Calculated properties

We ran HSE on Lu2HgO2Br4 (space group C2/m) and found that its calculated band gap is 3.6 eV.
When Tc2BH (space group P-3m1, No. 164) is calculated with r²SCAN, the calculated band gap is 0.0 eV.
When Ba2GaSbO6 (space group Fm-3m, No. 225) is calculated with HSE, the calculated band gap is 2.1 eV.
In the lab, InBr (Cmcm) shows a band gap of 2.13 eV (single crystal, 2 K, wavelength-modulated absorption). We ran HSE on InBr (space group I41/amd) and found that its calculated band gap is 1.4 eV.
When WRe3AlB4 (space group Imm2, No. 44) is calculated with r²SCAN, the calculated band gap is 0.0 eV.
When Mg3CuHg5 (space group I4mm, No. 107) is calculated with r²SCAN, the calculated band gap is 0.0 eV.
We ran r²SCAN on Ba2HfO4 (space group Pnma, No. 62) and found that its calculated band gap is 3.6 eV.
When InGaAl3As5 (space group P1, No. 1) is calculated with HSE, the calculated band gap is 2.1 eV.
Experiment gives PbSb2S4 (zinkenite, F5_6 orthorhombic, Pnma) a band gap of 1.38 eV (77 K, photoconductivity spectra). We ran HSE on PbSb2S4 (space group R-3m, No. 166) and found that its calculated band gap is 1.2 eV.
When Ag2ZnSiO4 (space group Pc, No. 7) is calculated with HSE, the calculated band gap is 2.2 eV.
When La2(CN2)F4 (space group R-3m) is calculated with r²SCAN, the calculated band gap is 3.9 eV.
We ran HSE on Rb2PdPt2Te4 (space group Fmmm, No. 69) and found that its calculated band gap is 1.1 eV.
We ran GGA-PBEsol on TmRu2Al (space group Fm-3m, No. 225) (remark: 4f levels left out) and found that its calculated band gap is 0.0 eV.
When BiCuSe2 (space group Pnma, No. 62) is calculated with r2SCAN+rVV10, the calculated band gap is 0.5 eV.
We ran HSE on KNbO2 (space group P63/mmc, No. 194) and found that its calculated band gap is 1.8 eV.
When BaPbF4 (space group P4/mmm, No. 123) is calculated with HSE, the calculated band gap is 5.3 eV.
We ran HSE on KTaF6 (space group P42/mcm) and found that its calculated band gap is 8.6 eV.
When AgNbMoO6 (space group Cm, No. 8) is calculated with HSE, the calculated band gap is 2.3 eV.
When ThCoGe3 (space group I4mm) is calculated with GGA-PBEsol, the calculated band gap is 0.0 eV.
We ran r²SCAN on Ti3Tc (space group Fm-3m, No. 225) and found that its calculated band gap is 0.0 eV.
When BaSrCd4 (space group Imm2) is calculated with r²SCAN, the calculated band gap is 0.0 eV.
When LiY2AgS4 (space group P2/m, No. 10) is calculated with r²SCAN, the calculated band gap is 2.0 eV.
We ran r2SCAN+rVV10 on LiLaTi2O6 (space group R3, No. 146) and found that its calculated band gap is 3.1 eV.
When K2SnO2 (space group P212121, No. 19) is calculated with HSE, the calculated band gap is 3.2 eV.